Calculated properties

1. UPS (No. 129): r2SCAN saturation magnetization 0.50 T, spin polarization ratio at the Fermi level 65 %; vs experimental value: saturation moment per atom 0.3433 μB (single crystal, 20 K, vibrating-sample magnetometry)
2. CsEuS2 (P63/mmc): r²SCAN+rVV10 average Cs Bader charge 0.78 e, average Eu Bader charge 1.77 e, average S Bader charge -1.27 e
3. Hf4CuIn (P4/mmm): r2SCAN theoretical E<sub>g</sub>^SOC 0.00 eV
4. C<sub>26</sub>H<sub>20</sub>N<sub>4</sub>O<sub>18</sub>Tb<sub>2</sub> (No. 2): r²SCAN+rVV10 compression modulus 24 GPa
5. K2Mg(CO3)2·4H2O (P21/c): HSE06 theoretical electronic band gap 6.79 eV
6. SrAg<sub>3</sub>Ga<sub>9</sub> (No. 12): r2SCAN atomic volume 18.9 Å³/atom
7. LaYCuSi3 (Fmmm): r2SCAN theoretical electronic band gap 0.00 eV
8. La<sub>4</sub>Ni<sub>2</sub>Pd (No. 9): r2SCAN shortest La–Ni distance 2.74 Å, shortest La–Pd distance 2.84 Å
9. CsAg2CeCl6 (R-3): r²SCAN+U electron effective mass for density of states calculations 34 m_e, conduction band effective density of states N<sub>c</sub> at 300 K 5e+21 cm^-3, separation between the lowest conduction band and the next one of the same spin 0.00 eV, energy of the opposite-spin conduction band minimum above the CBM 0.83 eV, valence band DOS mass 23 m_e, effective density of states in the valence band at 300 K 2.7e+21 cm^-3
10. LaCuSi (P63/mmc): r2SCAN absorption cross section per unit volume of a small sphere in water from 400 to 700 nm 16 μm²/μm³, absorption cross section per unit volume of a small sphere in water from 700 to 1350 nm 6.7 μm²/μm³
11. Mo2CrPd8 (C2/m): r2SCAN 4d orbital population per Mo atom (occupied states) 5.1, E<sub>F</sub>-referenced center of mass of the occupied Mo 4d partial DOS -2.62 eV, 3d orbital population per Cr atom (occupied states) 4.8, E<sub>F</sub>-referenced center of mass of the occupied Cr 3d partial DOS -1.72 eV, 4d orbital population per Pd atom (occupied states) 9.2, E<sub>F</sub>-referenced center of mass of the occupied Pd 4d partial DOS -3.10 eV
12. C<sub>11</sub>H<sub>15</sub>ClN<sub>4</sub>O<sub>2</sub> (No. 2): r²SCAN+rVV10 shifted to the HSE06 gap theoretical absorption threshold measured from the band-gap energy 0.01 eV, direct absorption edge (α = 10 μm⁻¹) 3.17 eV, direct optical absorption coefficient α at λ = 589 nm 0.00 per μm, ideal solar cell efficiency for a 0.5 μm thick absorber with direct absorption only 3.2 %
13. VPd2Au6 (C2/m): r2SCAN vanadium 3d density of states at the Fermi energy per eV per vanadium atom 1.22, palladium 4d density of states at the Fermi energy per eV per palladium atom 0.28, gold 5d density of states at the Fermi energy per eV per gold atom 0.081
14. Li<sub>4</sub>InBr<sub>5</sub> (No. 156): r²SCAN+rVV10 Bader volume averaged over Li sites 3.8 Å3, Bader volume averaged over In sites 36.2 Å3, Bader volume averaged over Br sites 44.2 Å3
15. MgGaAlSe<sub>4</sub> (No. 82): r²SCAN+rVV10 elastic stiffness C11 57.2 GPa, elastic stiffness C12 25.4 GPa, elastic stiffness C13 35.0 GPa, elastic stiffness C33 57.6 GPa, elastic stiffness C44 33.3 GPa, elastic stiffness C66 26.6 GPa
16. Ba<sub>2</sub>Pd<sub>5</sub>Sn<sub>3</sub> (No. 72): r2SCAN DOS at the Fermi level (SOC included) 0.49 per eV per atom